The (11-20) facet of calcium subnitride in R-3m, #166 (slab thickness = 5.4 Å) was studied in r²SCAN+D4, where its work function equals 2.37 eV. Experimentally, Ca2N (R-3m) has a work function of 2.6 eV (photoemission).
Within PBEsol, the (1 0 0) facet of t-zirconium(IV) oxide (slab thickness = 3.6 Å) (remark: doubtful: it includes the strain energy of another functional's geometry) is found to have a surface energy of 0.94 J/m². In the lab, ZrO2 (tetragonal, P42/nmc) shows a mean surface energy of 0.9 J/m² (powder, nanostructure, surface enthalpy, nanocrystalline, area from XRD crystallite size, oxide melt solution calorimetry).
Within PBE+D3(BJ), the (1 1 0) facet of zinc-blende cadmium monosulfide (slab thickness = 6.3 Å) is found to have a computed band gap of 1.73 eV. As measured, bulk CdS (sphalerite, F-43m) has a band gap of 2.42 eV (298 K).
The neutral Na vacancy (V(Na)) (11-fold site) in Na6S5O in P31m, #157 (36-atom host supercell) was studied in r²SCAN, where its mean outward shift of the defect site's first shell of neighbours equals 0.693 Å and its largest shift of a host atom equals 0.733 Å.
Within revPBE, a Sn dopant on an As site (Sn(As)) (site 1 of 3) in Ga4PAs3 in R3m, #160 (1 out of 12) (remark: doubtful: the moment doesn't fit the electron count, so bands are partly filled on this k-mesh) is found to have a net spin moment of the cell of 0.556 μB and a largest spin moment on one atom of 0.080 μB.
Within MACE-MPA-0+D3(BJ) (machine-learned potential), a Ni dopant on a Cu site (Ni(Cu)) in copper indium disulfide in P6_3/mmc, #194 (1 out of 8) is found to have a substitution energy of 0.65 eV.
A P dopant on a S site (P(S)) (next to 3 Mo) in TiMoS4 in P-6m2, #187 (1 out of 16) was studied in PBE+D3(BJ), where its substitution energy equals 1.71 eV.
The (11-20) facet of Sn2CGe in P3m1, #156 (slab thickness = 3.9 Å) was studied in LDA, where its computed smallest direct gap equals 0.254 eV.
A sheet of Hf2TiS6 in C2/m (1 layer) was studied in PET-OMat-S+D3(BJ) (machine-learned potential), where its cleavage energy equals 0.42 J/m².
An In dopant on a Sn site (In(Sn)) in a sheet of tin(IV) oxide (dopant: In, 8.33%) was studied in PBE+D3(BJ), where its net spin moment of the cell equals 1 μB and its largest spin moment on one atom equals 0.158 μB.
Within PET-OMAD-S (machine-learned potential), YAl2InN4 in Pmmm, #47 is found to have a volume of 11.3 Å³ per atom.
The (11-20) surface of BeZnO2 in P3m1 (8.9 Å film) was studied in HSE06@PBE, where its computed smallest direct gap equals 4.191 eV.